{"formula": "rock salt tantalum(IV) carbide", "case": "-2.4% biaxial strain in the (001) plane", "xc": "PET-OMAD-S (machine-learned potential)", "atomic volume [Å^3/atom]": 10.5, "experimental value": "unstrained TaC (Fm-3m): volume = 11.04 Å³/atom (diffraction)"}
{"formula": "tetragonal TiZrMg2O6", "sg": "P4/mmm", "xc": "SevenNet-l3i5 (machine-learned potential)", "min. optical phonon freq. at Γ (imag. as negative) [cm⁻¹]": -307.1}